monoclinic Al₃P₂Sb [Cm], lattice parameters set to Ga₃P₂Sb values
functional: HISS
calculated direct band gap: 1.698 eV

trigonal RbCaSbBr₆ [P312]
functional: r2SCAN
calculated direct band gap: 3.373 eV

orthorhombic GaAl₂P₃ [Imm2], at a pressure of 2 GPa
functional: PBE0
calculated direct band gap: 3.294 eV

tetragonal CsK₃H₄ [I4/mmm], +0.8% equibiaxial strain in (001)
functional: TASK
calculated direct band gap: 5.255 eV

cubic BaSrAgBi [F4̄3m], at a pressure of 2 GPa
functional: HSE06
calculated direct band gap: 0.785 eV

orthorhombic BeZn₂S₂Te [Imm2]
functional: LDA
calculated direct band gap: 1.327 eV

trigonal SnPtS₂Se₂ [P3̄m1], +2% equibiaxial strain in (0001)
functional: HSE06+D3(BJ)
calculated direct band gap: 1.288 eV
strain-induced change in total energy: 8.536 meV/atom
mean biaxial stress (tension positive): 3.252 GPa

trigonal Ga₄AlBAs₆ [P3m1], lattice parameters set to Ga₄AlBP₆ values
functional: WC
calculated direct band gap: 0.248 eV

TiSiC2 [P-4m2]
functional: HSE06
calculated direct band gap: 1.545 eV

rhombohedral GeSi₈C [R3m], +0.5% equibiaxial strain in (101̄0)
functional: GFN1-xTB (tight binding)
remark: doubtful: the gap is so narrow that the bands may be crossed or inverted
calculated direct band gap: 0.071 eV

rock-salt aluminum nitride, +2.4% equibiaxial strain in (001)
functional: PBEsol
calculated direct band gap: 5.096 eV
experimental value: AlN (F-43m): smallest direct gap 5.93 eV (film, spectroscopic ellipsometry)

tetragonal Na₂MgSiSe₄ [I4̄2m]
functional: HSE06
calculated direct band gap: 3.311 eV

Cd3BeSeTe3 [Pmm2], on the lattice of Hg3BeSeTe3
functional: PBEsol
calculated direct band gap: 0.894 eV

orthorhombic SnGeO₄ [Cmmm], +1.5% equibiaxial strain in (001)
functional: evGW@r2SCAN
calculated direct band gap: 3.505 eV

Mg2In3GaO8 [R-3m], -2.4% biaxial strain in the (11-20) plane
functional: HSEsol+SOC
calculated direct band gap: 3.651 eV

cubic NaSrHgBi [F4̄3m]
functional: vdW-DF2
calculated direct band gap: 0.486 eV

RbAu3Te2 [P-3m1]
functional: HSE06
calculated direct band gap: 2.714 eV
directionally averaged hole effective mass (harmonic mean): 0.550 m₀
G_Hill: 3.51 GPa
VRH Young's modulus: 9.25 GPa
single-crystal elastic constant C11: 13.53 GPa
single-crystal elastic constant C12: 6.45 GPa

tetragonal Ba₃Sc₂Cu₂O₅S₂ [I4/mmm]
functional: HSE06
calculated direct band gap: 3.054 eV
experimental value: band gap 3.27 eV (powder, diffuse reflectance)

Ba2Ga2TaNbO10 [P-1], +1.2% biaxial strain in the (001) plane
functional: HSE06
calculated direct band gap: 4.750 eV

monoclinic Cu₂CdSnSTe₃ [Cm], at a pressure of 1 GPa
functional: HSE06
calculated direct band gap: 0.823 eV

B2PAs [P-4m2]
functional: HSE06
calculated direct band gap: 2.019 eV

In4Al2AsSb5 [P3m1], +2% biaxial strain in the (0001) plane, other dimensions held
functional: HISS
calculated direct band gap: 0.480 eV
strain-induced change in total energy: 10.10 meV/atom
mean biaxial stress (tension positive): 2.476 GPa

orthorhombic Hg₃SSe₂ [Cmc2₁]
functional: HISS
calculated direct band gap: 0.458 eV

monoclinic ScInGa₂N₄ [Cm]
functional: PBE0
calculated direct band gap: 3.473 eV